GFN1-xTB (tight binding) gives MoTi4N5 (I4/mmm) a lowest optical phonon at the zone centre (negative if imaginary) of -143.8 cm⁻¹.

HSE gives MnCo2Ge (Fm-3m) (+1.6% biaxial strain in the (001) plane, other dimensions held) a density of states within about 0.2 eV of the Fermi level of 0.516 states/eV per atom, a spin polarisation near the Fermi level of -38.59 % and a largest spin moment on one atom of 3.691 μB. As measured, unstrained MnCo2Ge (Fm-3m) has an ordered moment of 3.25 μB (for Mn, XMCD).

r²SCAN+rVV10 predicts that In2Ga3Al3Sb8 (P3m1) has a calculated band gap of 0.27 eV.

MACE-MPA-0 (machine-learned potential) gives Mg4Ta2O9 (P3c1) a lowest optical phonon at the zone centre (negative if imaginary) of 63.42 cm⁻¹.

GGA-PBEsol predicts that BaPdGa6 (P4/mmm, no. 123) (+2% biaxial strain parallel to (001), zero out-of-plane strain) (remark: doubtful) has a density of states within about 0.2 eV of the Fermi level of 0.368 states/eV per atom.

vdW-DF-cx predicts that HfTi2S6 (C2/m, no. 12) has a calculated smallest direct gap of 0.256 eV.

SOGGA gives LaIr2Sn2 (I4/mmm, no. 139) a density of states within about 0.2 eV of the Fermi level of 0.426 states/eV per atom.

CHGNet 0.3.0 (machine-learned potential) predicts that HfNiAl (P-62m, no. 189) (-3.6% [1-100] uniaxial strain, lateral dimensions fixed) (remark: doubtful: it relaxed to a cell whose proportions differ from the given one's by over 8%) has an energy relative to the unstrained cell of 10.72 meV/atom and a uniaxial stress, positive in tension of -6.432 GPa.

r²SCAN gives tin(II) selenide (I4/m, no. 87) ((001) biaxial strain, ε = +0.8%) a hole mass (harmonic mean over directions) of 1.025 m_e. In the lab, unstrained SnSe (orthorhombic, distorted NaCl, Pnma) shows a hole mass of 0.15 m_e.

GGA-PBEsol predicts that ScRhIn5 (P4/mmm, no. 123) (under uniaxial strain of +1% in the [100] direction) has a volume of 21.4 Å³ per atom.

MS-B86bl predicts that Ir7Al3 (C2/m, no. 12) (lattice parameters set to Pt7Al3 values) has a calculated band gap of 0.00 eV.

rev-vdW-DF2 gives CoTeBr (P3m1, no. 156) (lattice parameters set to RhTeBr values) an elastic constant C33 of 13.51 GPa, an elastic constant C44 of 7.10 GPa and a Poisson's ratio (Hill average) of 0.208.